DFT results

Rb2NaZnF6 in Fm-3m by r2SCAN → Voigt–Reuss–Hill shear modulus 24.11 GPa, polycrystalline Young's modulus (Hill) 61.89 GPa, isotropic Poisson ratio (VRH) 0.283, isotropic aggregate VP 4.377 km s⁻¹, transverse sound velocity vt of the polycrystalline aggregate 2.406 km s⁻¹, elastic-constant Debye temperature TD 324.6 K
CuAu-ordered copper indium diselenide by r2SCAN → Voigt–Reuss–Hill shear modulus 22.77 GPa, polycrystalline Young's modulus (Hill) 60.77 GPa, structural energy difference relative to the I-42d form 2.33 meV atom⁻¹, isotropic Poisson ratio (VRH) 0.335, isotropic aggregate VP 4.017 km s⁻¹, transverse sound velocity vt of the polycrystalline aggregate 2.003 km s⁻¹ [observed: CuInSe2 (I-42d): shear modulus 21.81 GPa (polycrystal, 295 K, from pulse-echo speeds of sound), Poisson's ratio 0.35 (polycrystal, 295 K, from pulse-echo speeds of sound), longitudinal speed of sound 4.143 km/s (polycrystal, 295 K, ultrasonic pulse-echo); CuInSe2 (chalcopyrite, I-42d): Young's modulus 68.8 GPa (ultrasound); CuInSe2 (diamond-like, I-42d): transverse speed of sound 2.1 km/s (literature experiment)]
LaYCo2Ge2Si4 in No. 38 by SevenNet-l3i5 (machine-learned potential) → Voigt–Reuss–Hill shear modulus 33.65 GPa, polycrystalline Young's modulus (Hill) 91.92 GPa, isotropic Poisson ratio (VRH) 0.366, isotropic aggregate VP 5.204 km s⁻¹, transverse sound velocity vt of the polycrystalline aggregate 2.393 km s⁻¹, elastic-constant Debye temperature TD 311.9 K
AgCuNiSnTe4 in No. 82 by MACE-MPA-0 (machine-learned potential) → Voigt–Reuss–Hill shear modulus 13.52 GPa, polycrystalline Young's modulus (Hill) 36.93 GPa, stiffness matrix element C11 56.18 GPa, stiffness matrix element C12 40.85 GPa, stiffness matrix element C13 40.12 GPa, stiffness matrix element C33 58.00 GPa
ZrV5 in No. 65 by PET-OMat-S (machine-learned potential) → Voigt–Reuss–Hill shear modulus 22.06 GPa, polycrystalline Young's modulus (Hill) 62.81 GPa, isotropic Poisson ratio (VRH) 0.424, isotropic aggregate VP 5.117 km s⁻¹, transverse sound velocity vt of the polycrystalline aggregate 1.861 km s⁻¹, elastic-constant Debye temperature TD 254.9 K
BaSrZnAs2 in No. 36 by PET-OMat-S (machine-learned potential) → Voigt–Reuss–Hill shear modulus 21.12 GPa, polycrystalline Young's modulus (Hill) 53.42 GPa, isotropic Poisson ratio (VRH) 0.265, isotropic aggregate VP 3.656 km s⁻¹, transverse sound velocity vt of the polycrystalline aggregate 2.069 km s⁻¹, elastic-constant Debye temperature TD 221.4 K
InB3AsPSb2 in No. 1 by PBEsol → Voigt–Reuss–Hill shear modulus 65.57 GPa, polycrystalline Young's modulus (Hill) 160.7 GPa, Γ-point frequency of the computational cell's topmost phonon branch 660.2 cm-1, energy of mixing ΔE_mix (reference states: InB3P2Sb2 and InB3As2Sb2, both in space group C2) 0.741 meV atom⁻¹, isotropic Poisson ratio (VRH) 0.225, empirically estimated Vickers hardness 9.902 GPa
Ag2HgGeTe4 in I-42m by PBEsol → Voigt–Reuss–Hill shear modulus 13.81 GPa, polycrystalline Young's modulus (Hill) 37.74 GPa, stiffness matrix element C11 59.16 GPa, stiffness matrix element C12 40.77 GPa, stiffness matrix element C13 42.08 GPa, stiffness matrix element C33 56.27 GPa
YHf2 in No. 166 by MACE-MPA-0 (machine-learned potential) → Voigt–Reuss–Hill shear modulus 39.88 GPa, polycrystalline Young's modulus (Hill) 102.9 GPa, stiffness matrix element C11 136.9 GPa, stiffness matrix element C12 60.52 GPa, stiffness matrix element C13 51.17 GPa, stiffness matrix element C33 136.2 GPa
TaNi2Sn in No. 225 by PET-OMat-S (machine-learned potential) → Voigt–Reuss–Hill shear modulus 37.66 GPa, polycrystalline Young's modulus (Hill) 105.4 GPa, stiffness matrix element C11 192.6 GPa, stiffness matrix element C12 166.8 GPa, stiffness matrix element C44 74.34 GPa, isotropic Poisson ratio (VRH) 0.400
Y4ZrTa3As4 in No. 12 by PBEsol → Voigt–Reuss–Hill shear modulus 61.34 GPa, polycrystalline Young's modulus (Hill) 156.7 GPa, Γ-point frequency of the computational cell's topmost phonon branch 250.9 cm-1, isotropic Poisson ratio (VRH) 0.277, isotropic aggregate VP 4.748 km s⁻¹, transverse sound velocity vt of the polycrystalline aggregate 2.637 km s⁻¹
Ga2AlAsSe3 in No. 8 by PBE0-1/3 → Voigt–Reuss–Hill shear modulus 28.23 GPa, polycrystalline Young's modulus (Hill) 69.69 GPa, isotropic Poisson ratio (VRH) 0.234, isotropic aggregate VP 4.191 km s⁻¹, transverse sound velocity vt of the polycrystalline aggregate 2.468 km s⁻¹, elastic-constant Debye temperature TD 280.4 K
HfTi4VN6 in No. 156 by PET-OMat-S (machine-learned potential) → Voigt–Reuss–Hill shear modulus 148.4 GPa, polycrystalline Young's modulus (Hill) 374.2 GPa, stiffness matrix element C11 441.9 GPa, stiffness matrix element C12 151.8 GPa, stiffness matrix element C13 183.8 GPa, stiffness matrix element C33 427.8 GPa
ordered W1.5Mo0.5AlC in No. 156 by PET-OMAD-S (machine-learned potential) → Voigt–Reuss–Hill shear modulus 74.68 GPa, polycrystalline Young's modulus (Hill) 195.6 GPa, stiffness matrix element C11 216.3 GPa, stiffness matrix element C12 101.4 GPa, stiffness matrix element C13 174.6 GPa, stiffness matrix element C33 336.4 GPa
Ti6InSb2 in No. 189 by SevenNet-l3i5 (machine-learned potential) (remark: doubtful: it relaxed to a cell whose proportions differ from the given one's by over 8%) → Voigt–Reuss–Hill shear modulus 19.28 GPa, polycrystalline Young's modulus (Hill) 54.76 GPa, stiffness matrix element C11 136.7 GPa, stiffness matrix element C12 123.1 GPa, stiffness matrix element C13 100.7 GPa, stiffness matrix element C33 120.0 GPa
KAcSeTe in No. 160 by PBEsol → Voigt–Reuss–Hill shear modulus 16.29 GPa, polycrystalline Young's modulus (Hill) 40.87 GPa, stiffness matrix element C11 57.03 GPa, stiffness matrix element C12 17.81 GPa, stiffness matrix element C13 17.24 GPa